Computed values

* Si5Se7 in C2/m: SOGGA11 formation enthalpy -0.02 eV per atom
* Hf3Rh in Fm-3m: BEEF-vdW DOS within ~0.2 eV of EF 1.353 states/eV per atom, mean Fermi velocity ⟨vF⟩ 3.562 10⁵ m/s
* 1T-TiTe2 in P-3m1, +1.5% shear, axes [1-100] and [0001]: r2SCAN-L DOS within ~0.2 eV of EF 0.461 states/eV per atom, mean Fermi velocity ⟨vF⟩ 3.673 10⁵ m/s
* Ti2Ni in I4/mcm: SCAN+rVV10 cell volume per atom 14.5 Å³ per atom [lab value: Ti2Ni (Fd-3m): volume 14.94 Å³/atom (diffraction)]
* TaTi5C3 in R3: PET-MAD-S 1.6 (machine-learned potential) (remark: without LO-TO splitting) maximum zone-center phonon frequency (no LO-TO splitting) 700 cm-1
* Zn2SnSe4 in P-42m: r2SCAN+D3(BJ)-ATM formation enthalpy -0.64 eV per atom
* CsHgInI6 in P312: DFT-PBEsol cell volume per atom 47.6 Å³ per atom
* Ba4Ge3O10 in I4/mmm, ε_[110] = +1.5%, uniaxial: DFT-r2SCAN (remark: without LO-TO splitting) maximum zone-center phonon frequency (no LO-TO splitting) 613 cm-1
* Mg2ZnCdTe4 in Pm, +2.4% equibiaxial strain in (001), other strain components zero: DFT-PBEsol theoretical lowest direct band-gap energy E_dir 1.266 eV
* TiAgCu in I4mm: DFT-PBEsol cell volume per atom 14.7 Å³ per atom
* CdMg4S4Se in I-4m2: MS2 (remark: doubtful: it includes the strain energy of another functional's geometry) formation enthalpy -1.33 eV per atom
* ZnAlInTiO6 in R3: DFT (LDA) electron effective mass 0.69 m0